First-principles data

Within PET-OMAD-S (machine-learned potential), the (010) surface of Y6C2NTe3 [C2/m] (11.3 Å film) is found to have a surface formation energy of 1.19 J/m^2. A (100) film of Zr2PdNi2 (about 10 Å thick (on the ordered crystal's own axes), with Cu for the outermost Ni) was studied in r2SCAN, where its vacuum work function equals 3.58 eV. Neutral V(Mg) (site 4 of 4) in Mg7In4Sn [No. 164] (supercell size: 48 atoms, reference: pure elements) was studied in HSE06 (remark: doubtful: it includes the strain energy of another functional's geometry), where its defect formation energy equals 0.96 eV. Within r2SCAN, a neutral Nb vacancy in NbWCr2 [P4/mmm] (32-atom cell, from the pure elements) is found to have a defect formation energy of 4.89 eV. Within r2SCAN+rVV10, orthorhombic LuGaO3(001) (10.3 Å slab) is found to have a surface formation energy of 1.92 J/m^2. Nb(Hf) (site 2 of 3) in a sheet of Hf3TiS4Se4 (substituted fraction x = 1/9) was studied in N12 (remark: doubtful), where its total magnetic moment per cell equals 0.499 Bohr magnetons and its maximum local spin moment equals 0.157 Bohr magnetons. SnGeSeTe(11-20) [No. 160] (4.2 Å slab) was studied in PBEsol, where its IP equals 4.68 eV. Rh3Ni4 [No. 139] was studied in LDA, where its electronic density of states near the Fermi level (within about 0.4 eV) equals 1.769 states/eV per atom, its spin polarisation in the vicinity of the Fermi level equals -13.59 % and its maximum local spin moment equals 0.458 Bohr magnetons. Te substituting for S in RuPS [P21/c] (1 in 12) was studied in LDA, where its theoretical largest spacing between adjacent energy levels near the Fermi level equals 0.552 eV and its theoretical ε(lowest unoccupied) − ε(highest occupied) equals 0.552 eV. Within r2SCAN, Ti4C2SSe(11-20) [No. 187] (6.4 Å slab) is found to have a surface formation energy of 2.16 J/m^2. Within HSE06, VMo(101) [No. 129] (10.9 Å slab) is found to have an electronic density of states near the Fermi level (within about 0.2 eV) of 0.595 states/eV per atom. Neutral Mo(Hf) (8-fold site) in Hf5Mo5Ge6 [No. 150] (supercell size: 32 atoms, reference: pure elements) was studied in HSE06 (remark: doubtful: it includes the strain energy of another functional's geometry), where its defect formation energy equals 1.09 eV. Within r2SCAN, neutral V(Se) (site 1 of 3) in Ag3BiSe4 [No. 31] (supercell size: 32 atoms, reference: pure elements) (remark: doubtful: a reported test of magnetic order or of stability may not show what is said of it) is found to have a defect formation energy of -0.06 eV. As measured, HfGeO4 (I41/a) has a bulk modulus of 242 GPa (high-pressure angle-dispersive powder X-ray diffraction). hafnium germanate [No. 141] was studied in MACE-MPA-0 (machine-learned potential), where its bulk modulus B equals 199 GPa. Hf2TiC2(001) [No. 12] (11.7 Å slab) was studied in r2SCAN+rVV10 (remark: doubtful: it includes the strain energy of another functional's geometry), where its surface formation energy equals 2.41 J/m^2. Within PET-OMat-S (machine-learned potential), In2BiTe [Cmcm] (remark: without LO-TO splitting) is found to have a maximum zone-center phonon frequency (no LO-TO splitting) of 129 cm-1. Zr2Ta3Si4(010) [No. 14] (13.6 Å slab) was studied in MACE-MPA-0 (machine-learned potential), where its surface formation energy equals 2.42 J/m^2. Experiment gives Ni (Fm-3m) a work function of 5.35 eV. Within PBEsol, hcp nickel(10-11) (9.4 Å slab) is found to have a vacuum work function of 5.07 eV. Within r2SCAN, Au(Pd) in BaCa3Pd [No. 107] (substituted fraction x = 1/5) is found to have a substitution energy of -0.31 eV. Within r2SCAN+rVV10, neutral Cu(Sn) in CuSnBiSe3 [No. 11] (24-atom simulation cell) is found to have a theoretical largest spacing between adjacent energy levels near the Fermi level of 0.594 eV and a theoretical ε(lowest unoccupied) − ε(highest occupied) of 0.027 eV. A (100) slab of Ni3Ge (approx. thickness 9 Å, Ru instead of the outermost Ni) was studied in r2SCAN, where its electronic density of states near the Fermi level (within about 0.2 eV) equals 1.090 states/eV per atom. Ga(Cd) (site 2 of 2) in CdZnO2 [No. 3] (substituted fraction x = 1/6) was studied in LDA, where its substitution energy equals -1.47 eV. Within PBEsol, Ni2Cu13(010) [No. 2] (10.7 Å slab) is found to have a surface formation energy of 2.04 J/m^2. Within MS-B86bl, monoclinic germania(001) [No. 14] (4.4 Å slab) is found to have an IP of 7.00 eV.